1. Co3RhRu3 [R3m, rhombohedral]: PBEsol average DOS within approximately ±0.2 eV of the Fermi level 1.223 states/eV per atom, DOS spin polarization near EF -17.99 %, maximum site-projected spin moment 1.523 Bohr magnetons
2. AgPtF6 [R-3, rhombohedral], at 4 GPa: PBEsol average DOS within approximately ±0.2 eV of the Fermi level 0.913 states/eV per atom
3. Mg2BaSi2O7 [C2/c, monoclinic], +1.5% biaxial strain in the (001) plane: r²SCAN frequency of the lowest Γ-point optical mode (negative values denote imaginary frequencies) 55.17 cm-1
4. MgCd4S4Te [Imm2, orthorhombic]: PBEsol Debye temperature from elastic constants 211.1 K
5. BiSnAu8Ba4As6 [I-42m, tetragonal]: PBEsol mean atomic volume 24 Å3/atom
6. CoFeSi [P3m1, trigonal]: PBEsol+DMFT largest lasting magnetic moment of any d shell in the paramagnetic regime 2.352 Bohr magnetons, instantaneous d-shell moment (maximum over sites) 2.599 Bohr magnetons
7. NiCoAs [F-43m, cubic]: RPA@r2SCAN formation energy per atom -0.1 eV per atom
8. Zn2CaBa [R3m, rhombohedral]: LDA (remark: doubtful: it includes the strain energy of another functional's geometry) formation energy per atom -0.1 eV per atom
9. RbCsF4 [I41/amd, tetragonal]: r2SCAN+SOC (remark: doubtful: it includes the strain energy of another functional's geometry) total-energy difference E − E(ordered Cmmm) -32.11 meV per atom
10. In2AgAu2Pd3 [R3m, rhombohedral]: SevenNet-0 (machine-learned potential) elastic stiffness coefficient c11 163.1 GPa, elastic stiffness coefficient c12 118.0 GPa, elastic stiffness coefficient c13 101.0 GPa, elastic stiffness coefficient c33 176.5 GPa, elastic stiffness coefficient c44 8.51 GPa
11. Bi2O2Se [I4/mmm, tetragonal], -0.75% uniaxial strain along [100]: PBEsol (remark: doubtful: the result may have an error that comes from the set-up or the analysis) effective mass of electrons 0.16 m₀; vs experiment: unstrained Bi2O2Se (I4/mmm): electron mass = 0.13 m_e (in the basal plane, Shubnikov-de Haas oscillations)
12. Fe9PdCo2 [P4/mmm, tetragonal]: EAM (force field) mean atomic volume 12 Å3/atom
13. Pt3Nb [Pm-3m, cubic]: PBEsol (remark: without LO-TO splitting) highest Γ-point phonon frequency 171 cm-1
14. PtRh2In6 [P-3m1, trigonal]: SevenNet-0 (machine-learned potential) (remark: without LO-TO splitting) highest Γ-point phonon frequency 138 cm-1
15. PbLu3C [Pm-3m, cubic]: PET-OMat-S (machine-learned potential) bulk modulus 86 GPa
16. CuS2C2O6F6 [P-1], -1% uniaxial strain along [010]: HLE16 (remark: doubtful: the gap is so narrow that the bands may be crossed or inverted) calculated energy gap 0.0 eV
17. La2CrAlO6 [P4/mmm], on the lattice of Ac2CrAlO6: M05-2X magnetic moment per atom 0.3 Bohr magnetons per atom
18. Sr4Pd2Au [R-3m], R-3m order with 100% unlike pairs: PET-OMat-S (machine-learned potential) mean atomic volume 31 Å3/atom
19. SnF4 [C2/c, monoclinic], at 2 GPa: r2SCAN+D3(BJ) effective mass of electrons 0.50 m₀
20. AlFe [Pnma, orthorhombic]: MACE-MPA-0 (machine-learned potential) mean atomic volume 13 Å3/atom; vs experiment: AlFe (Pm-3m): volume = 12.32 Å³/atom (diffraction)
21. PdAl2Br4Cl2 [I4/mmm], on the lattice of PdTl2Br4Cl2: PBEsol calculated energy gap 0.0 eV
22. Zn3InFeO6 [R3m]: PBEsol unit cell dimension a 3.264 Å, c 41.17 Å, D_calc 6.068 g/cc, average nearest-neighbour interatomic distance 1.959 Å
23. BN [Fmm2, orthorhombic], +1.5% shear strain between [100] and [010]: r2SCAN+rVV10 hole effective mass (harmonic mean over directions) 0.928 m₀, strain energy per atom 0.083 meV per atom, σ_shear 0.196 GPa
24. Al2Cu3RhTi2 [P3m1, trigonal]: HSE06 formation energy per atom -0.4 eV per atom
25. AlLuZnS4 [I-4, tetragonal]: LDA formation energy per atom -1.3 eV per atom
26. AgAl2S4 [P-42m]: PBEsol elastic stiffness coefficient c33 62.17 GPa, elastic stiffness coefficient c44 17.91 GPa, Poisson's ratio from the Hill-averaged bulk and shear moduli 0.343
27. WZr4N4 [I4/m, tetragonal]: r2SCAN+rVV10 calculated energy gap 0.0 eV
28. Ti3Fe4Ga [P4/mmm], +4.5% biaxial strain in the (001) plane, other dimensions held: AM05 calculated energy gap 0.0 eV
29. Ga2YSb [P4/mmm, tetragonal]: r²SCAN formation energy per atom -0.5 eV per atom
30. IrBa2O4 [I4/mmm, tetragonal], +2% biaxial strain in the (001) plane: PET-OMat-S (machine-learned potential) mean atomic volume 16 Å3/atom
31. ZnPdLa [Pnma, orthorhombic], +2% uniaxial strain along [001]: r²SCAN mean atomic volume 22 Å3/atom
32. D022 Pt3V [I4/mmm, tetragonal], -3% uniaxial strain along [001]: PBEsol magnetic moment per atom 0.1 Bohr magnetons per atom; vs experiment: unstrained Pt3V (I4/mmm): saturation moment per atom = 0.025 μB (4.2 K, high-field magnetization to 150 kOe)